Calculated properties

Task: estimate the PET-MAD-S 1.6 (machine-learned potential) result for ZrHfSiGe (space group Pm).
Answer: bulk modulus B_0 129 GPa

Q: What does PBE give for LaGaBi2O6 (space group R3)?
A: The bulk modulus B_0 is 91 GPa.

Q: What does PBEsol give for Al4 As2 N1 P1 (space group No. 160)?
A: The bulk modulus B_0 is 87 GPa.

Q: What does PBEsol give for Mn1 O6 Sr2 V1 (space group No. 123)?
A: The bulk modulus B_0 is 178 GPa.

Q: What does PBEsol give for Hg1 S2 Zn1 (space group No. 156)?
A: The bulk modulus B_0 is 66 GPa.

Q: What does SevenNet-0 (machine-learned potential) give for double perovskite ScPb2SbO6?
A: The bulk modulus B_0 is 146 GPa.

Q: What does r2SCAN give for C1 Nb1 Ta1 (space group No. 164)?
A: The bulk modulus B_0 is 253 GPa.

Q: What does PET-OMat-S (machine-learned potential) give for CSi7 (space group Amm2)?
A: The bulk modulus B_0 is 96 GPa.

Task: estimate the PET-OMat-S (machine-learned potential) result for Au1 Bi1 Ni1 Sn1 (space group No. 156).
Answer: bulk modulus B_0 85 GPa

Task: estimate the PBEsol result for Al1 Ga2 P3 (space group No. 156).
Answer: bulk modulus B_0 85 GPa

Task: estimate the rev-vdW-DF2 result for hexagonal GaTe (space group P63/mmc).
Answer: bulk modulus B_0 24 GPa
When GaTe (C2/m) is measured, the bulk modulus is 36.1 GPa (high-pressure diffraction).

Q: What does PBEsol give for Ni1 Ru2 Zn1 (space group No. 123)?
A: The bulk modulus B_0 is 243 GPa.